First-principles data

Ag4TiSe4 in #121 by PET-MAD-S 1.6 (machine-learned potential) -> cell volume per atom 25 A^3/atom
HfTiSe2TeS in #156, superlattice, 2/2 stacking by LDA -> cell volume per atom 22 A^3/atom
Pt2NiPdGe4 in #6, superlattice, 2/2 stacking by LDA -> cell volume per atom 15 A^3/atom
PtNiSi in #216 by LDA -> cell volume per atom 14 A^3/atom
In2Al2PNSb2 in #156, superlattice, 1/1 stacking by PBEsol -> cell volume per atom 24 A^3/atom
Cs2AgAuO2 in #38, superlattice, 2/2 stacking by PBE -> cell volume per atom 32 A^3/atom
ZnCdS2 in #59, superlattice, 4/4 stacking by PBE -> cell volume per atom 19 A^3/atom
Mg2Si in Fm-3m by MS2 -> cell volume per atom 21 A^3/atom [lab value: volume 21.22 Å³/atom (diffraction)]
NbMoSe2S2 in #6, superlattice, 2/2 stacking by r2SCAN+D3(BJ) -> cell volume per atom 20 A^3/atom
AlBNP in #156 by PBE -> cell volume per atom 12 A^3/atom
fct CoPt, superlattice, 1/1 stacking by PBE -> cell volume per atom 14 A^3/atom [lab value: CoPt (P4/mmm): volume 13.34 Å³/atom (diffraction)]
CoNiCu2 in #13, superlattice, 2/2 stacking by MACE-MPA-0 (machine-learned potential) -> cell volume per atom 11 A^3/atom
Cs2WBr3Cl3 in #166, superlattice, 2/2 stacking by PBE -> cell volume per atom 36 A^3/atom
Pt2Ni2GeSi3 in Pm by PET-OMat-S (machine-learned potential) -> cell volume per atom 14 A^3/atom
CsKPtC2 in #13, superlattice, 2/2 stacking by PBEsol -> cell volume per atom 26 A^3/atom
Ca2PbSn5 in #47 by PET-OMat-S (machine-learned potential) -> cell volume per atom 28 A^3/atom
Pb5SnS6 in C2/m by PBEsol -> cell volume per atom 25 A^3/atom
Al2AsP in #115 by r2SCAN -> cell volume per atom 22 A^3/atom
HfZrCo4 in #216, superlattice, 1/1 stacking by vdW-DF2 -> cell volume per atom 14 A^3/atom
HfTiSe2Te2 in #156 by r2SCAN+D3(BJ) -> cell volume per atom 26 A^3/atom
TiVMo in #74 by PET-OMAD-S (machine-learned potential) -> cell volume per atom 15 A^3/atom
GaAs (gallium monoarsenide) by PBEsol -> cell volume per atom 23 A^3/atom [lab value: volume 22.59 Å³/atom (diffraction)]
Sc2AlGaN4 in #123, superlattice, 1/1 stacking by SevenNet-0 (machine-learned potential) -> cell volume per atom 10 A^3/atom
gamma-titanium monoaluminide in #123, superlattice, 1/1 stacking by LAK -> cell volume per atom 16 A^3/atom